First-principles data

1. W3Ta3B2P2 in Amm2: PET-OMAD-S (machine-learned potential) volume 13.1 Å³/atom
2. Sr$_{2}$H$_{3}$NSe$_{6}$ in P$\bar{6}$2m: PBE volume 22.4 Å³/atom
3. Al$_{3}$As$_{2}$Sb in I$\bar{4}$m2: PBE volume 25.7 Å³/atom
4. MoWPt4NiSi5 in Pm: r²SCAN volume 14.7 Å³/atom
5. antifluorite Mg2Sn in Fm-3m: r²SCAN volume 25.8 Å³/atom [experiment: volume 25.80 Å³/atom (diffraction)]
6. BaSr2Hg3 in P-3m1: SevenNet-l3i5 (machine-learned potential) volume 34.4 Å³/atom
7. alpha-NaS: PBEsol volume 21.9 Å³/atom [experiment: NaS (R-3m): volume 26.23 Å³/atom (diffraction)]
8. Hf$_{2}$ZrTiWN$_{5}$ in Imm2: r²SCAN volume 11.0 Å³/atom
9. Ni: r²SCAN volume 10.5 Å³/atom [experiment: volume 10.94 Å³/atom (293 K, diffraction)]
10. hafnium cobalt nickel silicide (Hf$_{2}$CoNi$_{3}$Si$_{4}$) in Cm: PET-OMat-S (machine-learned potential) volume 13.5 Å³/atom
11. nisbite (NiSb$_{2}$): r²SCAN volume 21.1 Å³/atom [experiment: volume 20.95 Å³/atom (diffraction)]
12. Zn$_{2}$SSe in P3m1: PBEsol volume 20.8 Å³/atom
13. B4SbAs3 in P-43m: PBEsol volume 14.9 Å³/atom
14. strontium tantalum niobium oxide (Sr$_{3}$TaNb$_{2}$O$_{9}$) in P$\bar{3}$m1: PBEsol volume 13.0 Å³/atom
15. indium aluminum gallium nitride (In$_{3}$AlGa$_{2}$N$_{6}$) in Cm: PET-MAD-S 1.6+D3(BJ) (machine-learned potential) volume 13.1 Å³/atom
16. cadmium mercury telluride (CdHgTe$_{2}$) in R3m: Stillinger-Weber (force field) volume 33.8 Å³/atom
17. copper gallium aluminum oxide (Cu$_{2}$GaAlO$_{4}$) in P$\bar{3}$m1: r2SCAN+D3(BJ)-ATM volume 10.3 Å³/atom
18. Mn$_{2}$AlB$_{2}$ MAB phase: PBEsol volume 8.8 Å³/atom [experiment: volume 9.35 Å³/atom (diffraction)]
19. Lu$_{4}$S$_{5}$O in C2: MACE-MPA-0+D3(BJ) (machine-learned potential) volume 21.0 Å³/atom
20. In$_{2}$SbBi in P4mm: PBE+D3(BJ) volume 28.4 Å³/atom
21. yttrium scandium boride (YScB$_{4}$) in Pmmm: MACE-MPA-0 (machine-learned potential) volume 10.9 Å³/atom
22. nickel cobalt boride (NiCoB$_{2}$) in P2$_{1}$/m: r²SCAN volume 7.8 Å³/atom
23. Y$_{2}$GeMoS$_{8}$ in I$\bar{4}$m2: SevenNet-0 (machine-learned potential) volume 25.3 Å³/atom
24. AuGaGeTe$_{4}$ in I$\bar{4}$: PBE volume 31.8 Å³/atom